DFT results

Formula  Space group  System  expt.  Theory  Remark  Theoretical electronic band gap [eV]
Cs$_2$AgBiCl$_6$ double perovskite  Fm-3m, no. 225  -  band gap = 2.77 eV (double perovskite)  PBE0  -  3.46
orthorhombic SnSiO$_4$  Pmn2$_1$, no. 31  ordering with Pm symmetry, 33% of pairs unlike  -  hybrid DFT (HSE06)  -  3.89
rhombohedral NaLiTaNbO$_6$  R3, no. 146  -  -  DFT (r2SCAN)  -  3.47
monoclinic RuO$_4$  C2/c, no. 15  -  -  GLLB-SC  -  3.82
orthorhombic Ga$_5$P$_3$As$_2$  Imm2, no. 44  lattice fixed to that of In$_5$P$_3$As$_2$  unstrained GaAs0.4P0.6 (alloy, F-43m): band gap = 2.1 eV (300 K)  DFT (r2SCAN)  -  0.00
monoclinic SnZnS$_2$  Pm, no. 6  under uniaxial strain of +2% in the [100] direction  -  HSE03  doubtful: the step to a band edge, which was taken from another method's bands, may not hold here  0.22
monoclinic Ga$_3$AlP$_2$As$_2$  Cm, no. 8  -  -  DFT (PBE)  -  1.03
perovskite KZnF3  Pm-3m  -  -  DFT (PBEsol)  -  3.65
monoclinic BiSbS$_3$  Cm, no. 8  -  -  HSEsol  -  0.74
tetragonal BaIn$_2$  P4/nmm, no. 129  under uniaxial strain of -1.5% in the [110] direction  -  hybrid DFT (HSE06)  -  0.00
BaSrP4O12  P2/m, no. 10  applied [100]–[010] shear of +0.75%  -  DFT (PBEsol)  -  5.21
hexagonal TiW$_2$CN$_2$  P-6m2, no. 187  -  -  DFT (PBE)  -  0.00
A15 Mo$_3$Al  Pm-3n, no. 223  under biaxial strain of +1.2% in the (001) plane  unstrained Mo3Al (A15, Pm-3n): band gap = 0 eV (a metal, no gap)  LDA (VWN)  -  0.00
tetragonal AlB$_3$N$_4$  P-4m2, no. 115  under biaxial strain of -1.5% in the (110) plane  -  PBE0@PBE  -  5.28
orthorhombic ZrTi$_3$O$_8$  Cmmm, no. 65  sheared by +3% between the [100] and [010] axes  -  GFN1-xTB (tight binding)  -  1.58
WMoSe4  -  sheet, +2.25% uniaxial strain in its plane, at right angles to a shortest lattice vector  -  DFT (PBEsol)  -  1.39